DFT results

When ClGa₂Sb (R3̄m) is calculated with PET-OMat-S (machine-learned potential), the lowest zone-center optical phonon frequency (negative if imaginary) is -80.89 cm^-1.
We ran r2SCAN on SZn (P3m1) and found that its average volume per atom is 19.5 Å^3/atom. As measured, SZn (10-layer polytype, P63mc) has a volume of 19.76 Å³/atom (diffraction).